Calculated properties

According to r2SCAN+D4, from the Fermi surface, GeTe2 (P63/mmc, no. 194) has a directionally averaged Drude plasma energy of 4.06 eV. At the HSE06 level, TiSn3O8 (Immm) shows a calculated energy gap of 3.81 eV. According to HSE06, Mg3Al4O9 (Cmm2) has a calculated energy gap of 4.59 eV. At the HSE06 with spin-orbit coupling where it matters, over all directions level, MgGa2GeN4 (I-42m, no. 121) shows an average electron effective mass of 0.23 mₑ. At the HSE06 level, Sr3CaHf4O12 (Pm, no. 6) shows an average volume per atom of 13.4 Å³ per atom. According to r2SCAN, K3NdSb2O6 (P-3m1, no. 164) (remark: 4f moments left out) has a net magnetization of 0.00 μB/atom. According to Boltzmann equation in r2SCAN+rVV10, KGe3As3 (Pnma, no. 62) has a coherence fraction κC/(κP + κC) at 300 K in vdW-corrected r2SCAN of 4.19 %, a max-to-min anisotropy ratio of the phonon thermal conductivity at 300 K from r²SCAN BTE calculations of 13.08, a lattice contribution to the thermal conductivity along the least conducting axis at 300 K, calculated by solving the BTE with the r²SCAN functional of 0.42 W/(m·K), a r2SCAN+vdW average phonon linewidth-to-frequency ratio at 300 K of 1.3 % and a lattice thermal conductivity (κxx + κyy + κzz)/3 at 300 K (r2SCAN, BTE) of 2.41 W/(m·K). At the r2SCAN level, the (100) surface plane of Mg4CuIn (I422, no. 97) shows a surface energy γ of 0.70 J/m². At the a switching path (energies and Berry phases in r2SCAN) level, MgZn4Se5 (Cmc21) shows an intrinsic coercive field of 35.4 MV/cm. According to strained cells' stresses (r2SCAN+rVV10), In3AsSe3 (Cm) has a longitudinal elastic stiffness given to AMSET of 56 GPa. According to PBEsol, A15 V3Si (Pm-3n) has an average volume per atom of 12.6 Å³ per atom. When V3Si (Pm-3n) is measured, the volume is 13.03 Å³/atom (diffraction). According to G0W0@r2SCAN, AgIn2AsS2 (Cc, no. 9) (start: r²SCAN, carriers: electrons) has a me* (G0W0, lightest direction) of 0.10 mₑ, a me* (G0W0, heaviest direction) of 0.12 mₑ, an assured conduction-band density of states effective mass in the G0W0 approximation of 0.11 mₑ, an electron Fermi-surface complexity factor from one-shot GW of 0.9 and an assured electron Fermi-surface complexity factor Nv*K* at the G₀W₀ level of 0.9. At the Boltzmann equation in r2SCAN+U level, GdVO4 (I41/amd) shows a coherence fraction κC/κL at 300 K (r2SCAN+U, BTE) of 4.37 % and a mean relative phonon linewidth at 300 K (r2SCAN+U) of 2.0 %. According to r2SCAN, CaSmMgNbO6 (Pc, no. 7) has a shear elastic modulus of 85 GPa and an elastic modulus (E) of 216 GPa. According to r2SCAN, AgPS (Pnma) has a crystallographic density Dx of 4.55 g/cm3, a decomposition energy (negative if stable) of 35 meV/atom and a cohesive energy Ec of 3.23 eV atom⁻¹. According to r2SCAN+U, GdCu6O8Cl (Fm-3m, no. 225) has a calculated energy gap of 0.00 eV.